Simulation summary

| Crystal | Symmetry | Case | Method | Remark | Result | measured |
|---|---|---|---|---|---|---|
| AlInZn3S6 | R3m, #160 | - | r²SCAN+D3(BJ) | - | cell volume per atom 20 Å³/atom | - |
| HfPdGa | P-6m2 | - | SG4 | - | density of states within about 0.2 eV of the Fermi energy 0.607 states/eV per atom | - |
| In3Rh2Ru | P4/mmm, #123 | - | HISS | - | calculated bandgap 0.0 eV | - |
| PbH2CdO2Cl2 | P3m1, #156 | - | PBEsol | - | electron effective mass 0.32 m₀ | - |
| GaInNSb | R3m, #160 | - | r2SCAN | - | cell volume per atom 21 Å³/atom | - |
| MoHfB4 | Immm, #71 | - | optB86b-vdW | - | cell volume per atom 9 Å³/atom | - |
| MoSrF6 | C2/m, #12 | under biaxial strain of +0.75% in the (100) plane | LDA | - | density of states within about 0.2 eV of the Fermi energy 0.909 states/eV per atom; spin polarization near E_F 100 %; maximum local spin moment 1.524 μB | - |
| Bi3AsTe6 | R3m | - | r²SCAN+D3(BJ) | - | hole conductivity effective mass (directional harmonic mean) 0.145 m₀ | - |
| Fe2YSi2 | Fmmm, #69 | - | r2SCAN | - | calculated bandgap 0.0 eV | - |
| V2TiSb | P42/mmc, #131 | - | r2SCAN | - | calculated bandgap 0.0 eV | - |
| Hg2STe | Pmn21, #31 | at a pressure of 1.5 GPa | LDA | - | cell volume per atom 28 Å³/atom | - |
| Hg3NBr3 | Pm, #6 | - | PBEsol | - | electron effective mass 0.18 m₀ | - |
| Al2LiKSi2 | P4mm, #99 | - | SevenNet-0 (machine-learned potential) | without LO-TO splitting | highest-frequency Γ mode without LO–TO splitting 317 cm^-1 | - |
| Al5CoLa | P4/mmm, #123 | - | optB88-vdW | without LO-TO splitting | highest-frequency Γ mode without LO–TO splitting 369 cm^-1 | - |
| AgIrHf2 | P4/mmm, #123 | - | MACE-MPA-0 (machine-learned potential) | - | bulk modulus 152 GPa | - |
| VRh3 | Pm-3m | -0.75% uniaxial strain along [111] | HSE06 | - | cell volume per atom 13 Å³/atom | unstrained VRh3 (Pm-3m): volume 13.66 Å³/atom (diffraction) |
| MoWTaSi6 | Fmm2, #42 | - | PET-MAD-S 1.6 (machine-learned potential) | - | lowest zone-centre optic mode frequency (negative when imaginary) 138.9 cm^-1 | - |
| NbTiC | R-3m, #166 | - | PBEsol+DMFT | - | maximum long-time d-shell magnetic moment in the paramagnetic phase 0.108 μB; largest instantaneous d-shell magnetic moment 1.699 μB; quasiparticle mass renormalisation 1.114 | - |
| V3C2N | Immm, #71 | under biaxial strain of +1.5% in the (001) plane | HSE06 | - | calculated bandgap 0.0 eV | - |
| Bi2Mg4O | I4/mmm, #139 | - | TASK | - | hole conductivity effective mass (directional harmonic mean) 0.308 m₀ | - |
| Ga3BP4 | R3m, #160 | uniaxial strain ε = +1% along [0001] | HSE06 | - | calculated bandgap 1.6 eV | - |
| AlGa2PAs2 | P3m1, #156 | under biaxial strain of +0.75% in the (0001) plane | RS-DDH | - | calculated direct gap E_g,dir 1.653 eV | - |
| Zn2SrP4 | I4/mmm, #139 | - | HSE06 | doubtful: it includes the strain energy of another functional's geometry | formation energy per atom -0.3 eV atom⁻¹ | - |
| Ti2TaSi3 | Pmmm | - | PBEsol+DMFT | - | maximum long-time d-shell magnetic moment in the paramagnetic phase 0.116 μB; largest instantaneous d-shell magnetic moment 1.608 μB; quasiparticle mass renormalisation 1.100 | - |